Within r2SCAN+D4, Ge2S3Br2 in #147 is found to have a total magnetic moment per atom of 0.00 μB/atom.

Measurements on Co (P63/mmc) find an ordered moment of 1.72 μB (for Co, 0 K, neutron diffraction). Measurements on Co (hcp, P63/mmc) find a saturation magnetisation of 1.76 T. Within r²SCAN, Co in #164 is found to have a max. atomic moment of 1.95 μ_B, a μ0M of 1.97 T, a magnitude of the spin polarisation P at the Fermi energy of 67 % and an energy by which FM order is favored over the best competing order of 59 meV per magnetic atom.

Rb2Na4O3 in P-3m1 was studied in r2SCAN+rVV10, where its E_form equals -1.26 eV per atom.

Within r²SCAN, Mn2IrGe in P4/mmm is found to have a total magnetic moment per atom of 0.00 μB/atom.

Ta2Hf4O13 in #46 was studied in r²SCAN, where its E_form equals -3.50 eV per atom.

Experimentally, SrGe2 (P-3m1) has a volume of 25.11 Å³/atom (diffraction). Within HSE, SrGe2 in #164 is found to have a mean atomic volume of 25.4 Å3/atom.

Within an optimally tuned hybrid (PBE-based, with a spin-orbit correction), cubic BiAgCs2Br6 is found to have an offset of the lowest direct gap above the band gap, calculated with the optimally tuned hybrid of 0.64 eV.

Within r²SCAN, CaNaBN2 in #63 is found to have a theoretical density of 2.51 g cm⁻³, a formation energy with respect to competing phases of -4 meV per atom and an atomization energy per atom of 4.88 eV per atom.